PET-OMat-S (machine-learned potential) gives calcium copper manganese germanide (CaCuMnGe₂) [I-4m2, #119] (remark: without LO-TO splitting) a highest optical phonon frequency at Γ of 240 1/cm.

optB88-vdW gives La4N3 [Pm-3m] (on the lattice of Y4N3) a computed energy gap of 0.00 eV.

r2SCAN+D3(BJ)-ATM predicts that Ga₄BP₅ [R3m, #160] has a formation energy of -0.36 eV/atom.

LDA gives intermetallic TaMn [Pm-3m, #221] a density of states within about 0.2 eV of the Fermi energy of 0.279 states/eV per atom and a Fermi-surface average of vF of 6.537 10⁵ m/s.

RPA@r2SCAN gives B2PAs [P-4m2] a formation energy of -0.32 eV/atom.

r²SCAN predicts that LiYTe2 [P3m1] has a conduction-band effective mass of 0.65 m0.

rVV10 predicts that Sn₂PtSSe₅ [P3m1, #156] has an atomic volume of 24.5 A^3/atom.

BEEF-vdW gives D019 WCo₃ ((10-10) biaxial strain, ε∥ = +3%, ε⊥ = 0) a magnetic moment of 0.26 μB per atom.

r2SCAN+D4 gives BiSbIn₂O₆ [Pmn2₁, #31] (remark: doubtful: it includes the strain energy of another functional's geometry) an enthalpy of mixing ΔH_mix from the Pnma end members BiInO₃ and SbInO₃ of 7.827 meV per atom.

r²SCAN gives Cd2HgZn3S6 [P3m1] (-1% biaxial strain in the (10-10) plane) (remark: doubtful) a mean clamped-ion dielectric constant of 5.933 and a direction-averaged n(0) of 2.436.

r2SCAN+D3(BJ)-ATM predicts that KNaMgSiS₄ [I222, #23] has an atomic volume of 21.5 A^3/atom.

PET-OMat-S (machine-learned potential) predicts that Cd₂AlPN₄ [Pmn2₁, #31] has a Voigt–Reuss–Hill shear modulus of 72.02 GPa, an E_Hill of 186.9 GPa, a Poisson's ratio νH in the Hill approximation of 0.298, a speed of sound (longitudinal, polycrystalline) of 6.640 km s⁻¹, a polycrystalline shear wave velocity of 3.564 km s⁻¹ and a Debye temperature ΘD from the average sound velocity of 511.9 K.

r2SCAN+D3(BJ)-ATM gives SrGeTeO₆ [P312, #149] an atomic volume of 13.4 A^3/atom. In experiments on it, the volume is 13.34 Å³/atom (diffraction).

LDA predicts that Pd3In [Pm-3m] (-1.5% biaxial strain in the (111) plane) has a density of states within about 0.2 eV of the Fermi energy of 0.785 states/eV per atom, a Fermi-surface average of vF of 3.695 10⁵ m/s, an elastic strain energy of 7.093 meV per atom and a mean biaxial stress (tension positive) of -5.189 GPa.

HISS gives calcium vanadium oxide (Ca₂VO₃) [Immm, #71] (-1.6% uniaxial deformation along [010]) a magnetic moment of 0.00 μB per atom.

HSE12s+SOC gives intermetallic BaIr₂Cu [R3m, #160] ((0001) plane strained biaxially by -3.6%) a density of states within about 0.2 eV of the Fermi energy of 0.710 states/eV per atom, a Fermi-surface average of vF of 3.552 10⁵ m/s, an elastic strain energy of 64.38 meV per atom and a mean biaxial stress (tension positive) of -13.45 GPa.

PET-MAD-S 1.6 (machine-learned potential) predicts that intermetallic SrAuZn₂Ga [Imm2, #44] has a compression modulus of 65 GPa.

PET-OMat-S (machine-learned potential) predicts that scandium niobium carbide (ScNbC₂) [R-3m, #166] has an atomic volume of 11.9 A^3/atom.

SevenNet-0 (machine-learned potential) gives barium iridium bromide (BaIrBr₆) [R-3m, #166] (remark: doubtful: it relaxed to a cell whose proportions differ from the given one's by over 8%) a lowest zone-center optical phonon frequency (negative if imaginary) of 14.22 1/cm.

r²SCAN predicts that strontium lead hafnium oxide (SrPbHf₂O₆) [Imm2, #44] (-2% uniaxial deformation along [001]) has an elastic strain energy of 4.060 meV per atom and a tension-positive uniaxial stress of -4.720 GPa.

HSE06 gives Zr₂Nb₂CB₃ [Cmmm, #65] (remark: doubtful: it includes the strain energy of another functional's geometry) a formation energy of -0.69 eV/atom.

GGA-PBEsol gives SrNi2Si2N [I4/mmm] (+1% uniaxial strain along [100]) a density of states within about 0.2 eV of the Fermi energy of 0.331 states/eV per atom, an elastic strain energy of 0.467 meV per atom and a tension-positive uniaxial stress of 1.128 GPa.

PBEsol+DMFT gives cobalt silver telluride (CoAgTe₄) [P2/m, #10] (1 GPa) a maximum long-time d-shell magnetic moment in the paramagnetic phase of 0.108 μB, a largest instantaneous d-electron local moment of 1.347 μB and a QP mass enhancement of 1.110.

r²SCAN gives zinc cadmium indium sulfide (Zn₃Cd₂In₂S₈) [F222, #22] ((001) plane strained biaxially by -3.6%) an elastic strain energy of 14.07 meV per atom and a mean biaxial stress (tension positive) of -2.828 GPa.

HISS gives L12 NbRh₃ (remark: without LO-TO splitting) a highest optical phonon frequency at Γ of 247 1/cm.

PET-MAD-S 1.6 (machine-learned potential) gives Sr₂Ca₂Mg₂P₂BiSb [Cm, #8] a polycrystalline shear wave velocity of 2.511 km s⁻¹ and a Debye temperature ΘD from the average sound velocity of 270.0 K.

HSE06 predicts that Ge₂Sn [I4₁/amd, #141] has a density of states within about 0.2 eV of the Fermi energy of 0.011 states/eV per atom.

PET-OMAD-S (machine-learned potential) gives BaSr2S3 [P-3m1] (remark: without LO-TO splitting) a highest optical phonon frequency at Γ of 255 1/cm.

GGA-PBEsol gives Ga4AlN4As [R3m] a formation energy of -0.44 eV/atom.

HSE06 predicts that sodium lanthanum mercury bromide (NaLaHgBr₆) [P312, #149] (1 GPa) has an atomic volume of 32.7 A^3/atom.

HISS gives Sn3Ge5 [I-42m] (remark: doubtful: the cell and its end members may not have kept one structure) a ΔE_mix vs. I41/amd Sn and I41/amd Ge of 37.80 meV per atom.

MACE-MPA-0 (machine-learned potential) gives lanthanum rhodium germanide (La₂Rh₃Ge) [R-3m, #166] a lowest zone-center optical phonon frequency (negative if imaginary) of 61.97 1/cm.